## NiCoBaP2 (I-4m2), (100) surface, 7.6 Å thick film
r²SCAN results
mean distance to the nearest neighbour: 2.375 Å
distance between the film's outermost nuclei: 6.072 Å
shortest distance between two atoms: 2.104 Å

## AlCr3Mn2S8 (R-3m), neutral Mn vacancy defect (VMn), simulation box of 28 atoms
vdW-DF-cx results
remark: doubtful: the moment doesn't fit the electron count, so bands are partly filled on this k-mesh
net spin moment of the cell: 2.655 μB
largest spin moment on one atom: 4.121 μB

## IrZr3 (I-42m)
PET-MAD-S 1.6 (machine-learned potential) results
volume: 20.8 Å³/atom
measured: volume = 20.59 Å³/atom (diffraction)

## AlPtLi2 (F-43m), (110) surface, 12.7 Å thick film
PET-MAD-S 1.6 (machine-learned potential) results
surface energy: 1.12 J/m2

## ZnSc3Mg (Cmcm)
HSE results
density of states within about 0.2 eV of the Fermi level: 0.647 states/eV per atom

## LuHCl, C dopant on a H site (CH) in a sheet, sublattice concentration 1/8
r²SCAN results
net spin moment of the cell: 1 μB
largest spin moment on one atom: 0.193 μB

## NbTaScLuO8 (P2)
r²SCAN results
volume: 12.1 Å³/atom

## Tl2AgAsSe4 (P1), neutral interstitial H atom (H_{i}), 32-atom cell, chemical potentials of the pure elements
GGA-PBEsol results
defect formation energy: 0.85 eV

## SnCuAu2 (R3m), Zn dopant on an Au site (ZnAu) (11-fold site), Zn doping level: 6.25%
GGA-PBEsol results
density of states within about 0.4 eV of the Fermi level: 0.333 states/eV per atom

## SrAgTeF (P4/nmm), Sb substituting for Te, 1 in 8
RS-DDH results
calculated gap between filled and empty levels: 0.000 eV
largest spin moment on one atom: 0.274 μB

## Ta6CrRu (I4/mmm), (100) surface, 6.7 Å film
HSE results
work function: 4.74 eV

## Zn2MgO3 (C2221), Al dopant on a Mg site (AlMg), sublattice concentration 1/8
HSE results
remark: doubtful: it includes the strain energy of another functional's geometry
substitution energy: -0.14 eV

## K3B6O10Cl (R3m), neutral B vacancy defect (VB) (4-fold site), simulation box of 60 atoms
GGA-PBEsol results
net spin moment of the cell: 3 μB
largest spin moment on one atom: 0.438 μB

## In8CuAgNi2 (P422), (110) surface, 4.6 Å thick film
r2SCAN+rVV10 results
remark: doubtful
density of states within about 0.2 eV of the Fermi level: 0.623 states/eV per atom

## Nb (Fd-3m)
MACE-MPA-0 (machine-learned potential) results
volume: 19.0 Å³/atom
measured: Nb (Im-3m): volume = 18.56 Å³/atom (diffraction)

## Bi3Sr5O (Fmmm), Sn dopant on a Bi site (SnBi) (9-fold site), sublattice concentration 1/12
PET-OMAD-S (machine-learned potential) results
substitution energy: 0.53 eV

## TaHfB4 (P6/mmm), vanadium dopant on a Hf site, sublattice concentration 1/4
BEEF-vdW results
substitution energy: 1.29 eV

## β-FeSO4, neutral interstitial Li atom (Li_{i}), simulation box of 48 atoms
GGA-PBEsol results
calculated gap between filled and empty levels: 0.000 eV

## HfIn2O5 (Cmcm), (001) surface, 10.7 Å thick film
HSE results
ionization energy: 6.87 eV

## two-layer pseudowollastonite (CaSiO3), Nb dopant on a Si site (NbSi) (site 1 of 2), sublattice concentration 1/6
r2SCAN0 results
remark: doubtful: differences from other cells or methods may come from unequal k-meshes, smearings or other settings
largest spin moment on one atom: 0.768 μB

## Al6Au2Pd (Immm), (001) surface, 12.6 Å thick film
r2SCAN+rVV10 results
density of states within about 0.2 eV of the Fermi level: 0.373 states/eV per atom

## hexagonal AlCsF4, Ga dopant on an Al site (GaAl), sublattice concentration 1/6
HSE results
substitution energy: 3.73 eV

## Ir2TbB2 (Fddd)
r²SCAN results
net moment: 1.19 μB/atom

## Tl2AgNaF6 (R3), O dopant on a F site (OF) (2-fold site), sublattice concentration 1/18
HSE results
lattice constant a: 6.185 Å
lattice constant c: 16.00 Å
mean distance from the doped site to its 2 nearest neighbours: 2.065 Å
change in volume per atom: -1.864 %